{"formula": "MgZr₃ intermetallic", "sg": "Pmm2, No. 25", "xc": "PBEsol", "remark": "without LO-TO splitting", "top optical phonon [cm⁻¹]": 258}
{"formula": "SrO2", "sg": "Immm", "xc": "HISS", "remark": "without LO-TO splitting", "top optical phonon [cm⁻¹]": 1004, "measured": "SrO2 (I4/mmm): highest zone-centre phonon 865 cm⁻¹ (powder, Raman)"}
{"formula": "YNiZn₄ intermetallic", "sg": "R3m, No. 160", "xc": "PBEsol", "remark": "without LO-TO splitting", "top optical phonon [cm⁻¹]": 284}
{"formula": "SrCuAgGeS3Se", "sg": "P1", "xc": "HSE06", "remark": "doubtful: this method may have relaxed the cell to another structure than the given one; without LO-TO splitting", "top optical phonon [cm⁻¹]": 403}
{"formula": "Ga₃AlN₂As₂", "sg": "R3m, No. 160", "xc": "PBEsol", "remark": "without LO-TO splitting", "top optical phonon [cm⁻¹]": 662}
{"formula": "InGa₄As₂Sb₃", "sg": "R3m, No. 160", "xc": "PBEsol", "remark": "without LO-TO splitting", "top optical phonon [cm⁻¹]": 250}
{"formula": "ScGeSbTe₄", "sg": "R3m, No. 160", "case": "under biaxial strain of +1.5% in the (0001) plane", "xc": "r2SCAN+rVV10", "remark": "without LO-TO splitting", "top optical phonon [cm⁻¹]": 236}
{"formula": "TaRuBi intermetallic", "sg": "F-43m, No. 216", "xc": "r²SCAN", "remark": "without LO-TO splitting", "top optical phonon [cm⁻¹]": 211}
{"formula": "barium zinc germanide BaZnGe", "sg": "P6₃/mmc, No. 194", "case": "in the unit cell of CaZnGe", "xc": "HSE06", "remark": "without LO-TO splitting", "top optical phonon [cm⁻¹]": 249}
{"formula": "Na₂SrSbH", "sg": "P4/mmm, No. 123", "xc": "vdW-DF2", "remark": "without LO-TO splitting", "top optical phonon [cm⁻¹]": 720}
{"formula": "trirutile zinc tantalate", "xc": "PBEsol", "remark": "without LO-TO splitting", "top optical phonon [cm⁻¹]": 874}
{"formula": "Rh₂PtGa intermetallic", "sg": "P4/mmm, No. 123", "case": "in the unit cell of Rh₂PtSn", "xc": "PBEsol", "remark": "without LO-TO splitting", "top optical phonon [cm⁻¹]": 174}